Task: estimate the PET-MAD-S 1.6 (machine-learned potential) result for Au2TaNbZr [Cmcm].
Answer: cell volume per atom 18.5 Å^3/atom

Task: estimate the SevenNet-0 (machine-learned potential) result for CaPdPtGe2 [I-4m2].
Answer: cell volume per atom 19.4 Å^3/atom

Task: estimate the r2SCAN result for ordered Ta2.5Nb0.5In [I4/mmm].
Answer: cell volume per atom 18.7 Å^3/atom

Q: What does r2SCAN give for Ir5Ru4V4 [I4/m]?
A: The cell volume per atom is 13.7 Å^3/atom.

Q: What does SevenNet-l3i5 (machine-learned potential) give for V2CrMo3Mn6 [I4mm]?
A: The cell volume per atom is 12.3 Å^3/atom.

Task: estimate the r2SCAN result for ZrMnIrGe [F-43m].
Answer: cell volume per atom 14.9 Å^3/atom

Task: estimate the HSE06 result for BaPbTa15O32 [R3].
Answer: cell volume per atom 12.8 Å^3/atom

Task: estimate the PET-MAD-S 1.6 (machine-learned potential) result for Al4In4N2As5P [Cm].
Answer: cell volume per atom 21.5 Å^3/atom

Q: What does HSE12 give for AlSb [Cmcm]?
A: The cell volume per atom is 22.7 Å^3/atom.
Experimentally, AlSb (F-43m) has a volume of 28.86 Å³/atom (diffraction).

Q: What does vdW-DF2 give for Al7P4As3 [R3]?
A: The cell volume per atom is 22.9 Å^3/atom.

Q: What does r2SCAN give for CoPtSn8 [C222]?
A: The cell volume per atom is 22.9 Å^3/atom.

Q: What does MACE-MPA-0 (machine-learned potential) give for MgSiO3 post-perovskite?
A: The cell volume per atom is 8.4 Å^3/atom.
Experiment gives MgSiO3 (Pbca) a volume of 10.40 Å³/atom (diffraction).

Task: estimate the MACE-MPA-0 (machine-learned potential) result for Al6Sr [P4/mmm].
Answer: cell volume per atom 21.9 Å^3/atom

Task: estimate the SevenNet-0 (machine-learned potential) result for IrNiCuGa3 [P4mm] (remark: doubtful: it relaxed to a cell whose proportions differ from the given one's by over 8%).
Answer: cell volume per atom 13.7 Å^3/atom

Q: What does MS-PBEl give for Al2GaPSb2 [Imm2]?
A: The cell volume per atom is 26.5 Å^3/atom.

Q: What does PBEsol give for PdCoY2C [C2/m]?
A: The cell volume per atom is 17.1 Å^3/atom.

Q: What does MACE-MPA-0 (machine-learned potential) give for ordered La4AlSbSe1.5S0.5 [C2/m]?
A: The cell volume per atom is 30.9 Å^3/atom.

Q: What does vdW-DF3-opt1 give for ordered TiPtS3Te0.5Se0.5 [P1]?
A: The cell volume per atom is 19.8 Å^3/atom.

Task: estimate the BEEF-vdW result for Ir2Rh2Zn2AlIn [P-42m].
Answer: cell volume per atom 14.8 Å^3/atom

Task: estimate the r2SCAN result for ordered BaSi0.5Ge0.5N2 [I-4].
Answer: cell volume per atom 15.1 Å^3/atom

Q: What does SevenNet-l3i5 (machine-learned potential) give for O3-type TiNaS2?
A: The cell volume per atom is 18.5 Å^3/atom.
Measurements on it find a volume of 17.87 Å³/atom (diffraction).

Q: What does PET-OMAD-S (machine-learned potential) give for ordered CuIn0.5Al0.5Te2 [I-42m]?
A: The cell volume per atom is 28.3 Å^3/atom.

Q: What does PBEsol give for CaHe2ZrF6 [Fm-3m]?
A: The cell volume per atom is 15.5 Å^3/atom.

Q: What does r2SCAN give for chalcopyrite CdGeP2?
A: The cell volume per atom is 22.5 Å^3/atom.
In the lab, it shows a volume of 22.15 Å³/atom (diffraction).

Task: estimate the r2SCAN result for WZ InP.
Answer: cell volume per atom 25.7 Å^3/atom
In experiments on InP (F-43m), the volume is 25.41 Å³/atom (diffraction).

Task: estimate the HSE06 result for KHSeO3 [P-1].
Answer: cell volume per atom 15.0 Å^3/atom

Q: What does r2SCAN give for Cu6TaTi2 [P6/mmm]?
A: The cell volume per atom is 13.2 Å^3/atom.

Task: estimate the r2SCAN result for Cu3Ni2Pt [Cm].
Answer: cell volume per atom 11.8 Å^3/atom

Task: estimate the LDA result for Cu2SiS3 [Imm2].
Answer: cell volume per atom 16.7 Å^3/atom

Q: What does HSE06 give for Al9WTi2 [Fmmm]?
A: The cell volume per atom is 15.3 Å^3/atom.

Q: What does r2SCAN+SOC give for MgGa2 [P63/mmc]?
A: The cell volume per atom is 18.3 Å^3/atom.
As measured, MgGa2 (P63/mmc) has a volume of 19.01 Å³/atom (diffraction).

Q: What does PBEsol give for RuNb8 [I4/mmm]?
A: The cell volume per atom is 17.0 Å^3/atom.